Task: estimate the GGA-PBEsol result for the γ-Nb<sub>4</sub>N<sub>3</sub> (100) surface (I4/mmm) (6.5 Å film).
Answer: work function 3.4 eV

Q: What does WC give for the (110) surface of B2 CoFe (Pm-3m) (8.0 Å film)?
A: The work function is 4.7 eV.

Q: What does GGA-PBEsol give for the rhombohedral CSi<sub>3</sub> (11-20) surface (R3m) (8.5 Å film)?
A: The work function is 4.7 eV.

Task: estimate the GGA-PBEsol result for a thin film exposing the (001) face of MgO (about 10 Å thick, with Ni for the outermost Mg).
Answer: work function 4.6 eV

Task: estimate the GGA-PBE result for the hexagonal NiFe (11-20) surface (P-6m2) (6.2 Å film).
Answer: work function 3.8 eV

Q: What does GGA-PBEsol give for the orthorhombic NiP (010) surface (Pbca) (10.3 Å film)?
A: The work function is 5.1 eV.

Q: What does GGA-PBE give for the monoclinic Fe<sub>3</sub>Ni<sub>2</sub> (110) surface (C2/m) (11.2 Å film)?
A: The work function is 4.3 eV.

Task: estimate the GGA-PBEsol result for the orthorhombic Ti<sub>2</sub>Pd<sub>3</sub> (001) surface (Cmcm) (6.8 Å film) (remark: doubtful: the cells may differ in a second way, such as a distortion that only some of them made, so their differences needn't come from the stated change).
Answer: work function 4.4 eV

Task: estimate the GGA-PBEsol result for a thin film exposing the (001) face of NbC (about 9 Å thick, with Cr for the outermost Nb).
Answer: work function 4.7 eV

Task: estimate the r2SCAN meta-GGA result for a thin film exposing the (111) face of GdPt<sub>3</sub> (about 9 Å thick, with La for the outermost Gd).
Answer: work function 3.2 eV

Task: estimate the GGA-PBE result for the WC-type TaC (11-20) surface (10.6 Å film).
Answer: work function 4.1 eV
Experiment gives TaC (Fm-3m) a work function of 3.7 eV (approximate, in vacuum).

Q: What does GGA-PBEsol give for the monoclinic Hf<sub>2</sub>W<sub>2</sub>N<sub>5</sub> (010) surface (C2/m) (4.3 Å film)?
A: The work function is 3.0 eV.

Q: What does GGA-PBEsol give for the orthorhombic HfTiSi<sub>2</sub> (100) surface (Pmn2<sub>1</sub>) (7.4 Å film)?
A: The work function is 3.8 eV.

Task: estimate the GGA-PBEsol result for the ε-Cu<sub>3</sub>Sn (001) surface (Pmmn) (9.6 Å film).
Answer: work function 4.4 eV

Task: estimate the vdW-DF-C09 result for the monoclinic AgCu (001) surface (C2/m) (12.9 Å film).
Answer: work function 4.4 eV

Q: What does r2SCAN meta-GGA give for the tetragonal TiNbRu<sub>2</sub> (110) surface (P4/mmm) (8.6 Å film)?
A: The work function is 4.5 eV.

Task: estimate the WC result for the rhombohedral Ca<sub>2</sub>N (11-20) surface (R-3m) (8.9 Å film).
Answer: work function 1.2 eV
Measurements on Ca2N (R-3m) find a work function of 3.5 eV (photoemission).

Q: What does GGA-PBE give for a thin film exposing the (111) face of Cu<sub>3</sub>Ni (about 8 Å thick)?
A: The work function is 4.9 eV.

Task: estimate the r2SCAN+rVV10 result for the orthorhombic CoNi<sub>2</sub>Si<sub>6</sub> (100) surface (Immm) (3.8 Å film).
Answer: work function 4.7 eV

Q: What does GGA-PBE give for Sb<sub>Mo</sub> in a sheet of TaMoS<sub>4</sub> (25% Sb)?
A: The work function is 5.8 eV.

Q: What does vdW-DF give for the orthorhombic Pt<sub>2</sub>GeSi (100) surface (Pmma) (4.9 Å film)?
A: The work function is 4.9 eV.

Q: What does r2SCAN+rVV10 give for the (100) surface of MoSi2-type FeAl2 (I4/mmm) (8.9 Å film) (remark: doubtful)?
A: The work function is 4.2 eV.

Q: What does r2SCAN+rVV10 give for the (001) surface of rock-salt ThN (Fm-3m) (5.1 Å film)?
A: The work function is 3.4 eV.
Experiment gives ThN (Fm-3m) a work function of 3.1 eV.

Q: What does rev-vdW-DF2 give for the Fe2P-type Pd<sub>2</sub>Ge (10-10) surface (11.5 Å film)?
A: The work function is 4.9 eV.